Simulation summary

rutile vanadium(IV) oxide [P4₂/mnm] by DFT (PBE) => average volume per atom 10.0 A^3/atom [experiment: volume 9.77 Å³/atom (diffraction)]
ScGaAl₂O₆ [R3] by MACE-MPA-0 (machine-learned potential) => G_VRH 98.55 GPa, E_VRH 254.0 GPa, single-crystal elastic constant C11 364.6 GPa, single-crystal elastic constant C12 156.6 GPa, single-crystal elastic constant C13 112.6 GPa, single-crystal elastic constant C33 319.9 GPa
HfZrNbN₃ [I4mm], +3% (001) biaxial strain by PET-MAD-S 1.6 (machine-learned potential) => ΔE vs. the undeformed cell 33.88 meV/atom, direction-averaged in-plane stress σip (positive for tension) 14.53 GPa
Ta₂TiVC₄ [C2/m] by DFT (PBEsol) => shortest center-to-vertex distance in the Ta coordination polyhedron 2.187 Å, maximum distance from Ta to its first-shell neighbors 2.203 Å
AgVP2 [R-3m] by vdW-DF-C09 => formation energy from the elements -0.22 eV atom⁻¹
Ba2ZrSnO6 [P4/mmm] by HSE06@PBE => computed minimum direct band gap 5.846 eV [experiment: BaZr0.5Sn0.5O3 (alloy, Pm-3m): band gap 4.2 eV (UV-vis diffuse reflectance at room temperature)]
ordered In₀.₂₅Ga₀.₇₅Se [P3m1], +2.4% [112̄0] uniaxial strain, lateral dimensions fixed by PBE+D3(BJ) => ΔE vs. the undeformed cell 3.647 meV/atom, axial stress under uniaxial loading (tensile positive) 1.860 GPa
IrCo5 [Amm2], at 6 GPa by DFT (PBE) => maximum distance from Ir to its first-shell neighbors 2.572 Å, (V − V0)/V0 -2.563 %